Simulation summary

Experimentally, unstrained GaS (beta polytype, hexagonal, P63/mmc) has a band gap of 2.59 eV (77 K). According to DD-PBE0, beta-GaS in P63/mmc (+1% uniaxial strain along [11-20]) has a calculated energy band gap of 2.52 eV. According to PBEsol, Sn2Ge5Si in P3m1, no. 156 has a lowest zone-center optical phonon frequency (negative if imaginary) of 39.62 cm^-1. At the DD-RSH-CAM level, Y2ScInN4 in Cmmm (at 2.5 GPa) shows a calculated minimum direct band gap of 1.917 eV. At the r²SCAN level, Fe4Ag5 in I4/mmm, no. 139 shows a lowest zone-center optical phonon frequency (negative if imaginary) of 66.78 cm^-1. At the MS2 level, FrRb2Ag3Bi2 in R-3m shows an effective mass of electrons of 0.27 m_0. In the lab, Ni0.75Pd0.25 (alloy, Fm-3m) shows a saturation moment per atom of 0.59 μB. According to optPBE-vdW, Ni3Pd in Fmmm has a net magnetic moment μ of 0.57 μB/atom. At the PBEsol level, Pb3Si5Ge8 in R3m, no. 160 shows an average DOS within approximately ±0.4 eV of the Fermi level of 0.183 states/eV per atom, a Voigt–Reuss–Hill shear modulus of 30.01 GPa, a VRH-averaged elastic modulus E of 76.83 GPa, a stiffness matrix element C11 of 101.2 GPa, a stiffness matrix element C12 of 38.63 GPa and a stiffness matrix element C13 of 33.16 GPa. At the r²SCAN level, NiAs2 in C2/c, no. 15 (remark: doubtful) shows a directional harmonic mean hole mass ⟨1/mh*⟩⁻¹ of 0.758 m_0. According to r²SCAN, TiPdSi in F-43m has a density of 6.060 g cm⁻³, an average distance from each atom to its closest neighbor of 2.532 Å, a lattice parameter a of 5.847 Å and a mean distance d_avg of the 4 nearest atoms from the Si site of 2.532 Å. At the vdW-DF-cx level, InGa2BP4 in R3m, no. 160 (+1% (0001) biaxial strain) (remark: doubtful: the gap is so narrow that the bands may be crossed or inverted) shows a calculated energy band gap of 0.14 eV. At the revTPSS level, CrB-type TaB (shear strain of +3% between the [100] and [010] directions) shows an average DOS within approximately ±0.2 eV of the Fermi level of 0.210 states/eV per atom and an average vF of 6.597 10⁵ m/s. According to PET-OMat-S (machine-learned potential), Mo3Ni2 in C2/m has a V/N of 13.7 A^3/atom.